{"formula": "Zn3V2O8", "sg": "P-1, No. 2", "experimental value": "Zn3V2O8 (Cmce): band gap = 2.96 eV (powder, UV-vis absorption edge with integrating sphere)", "xc": "HSE06", "calculated electronic band gap [eV]": 4.26}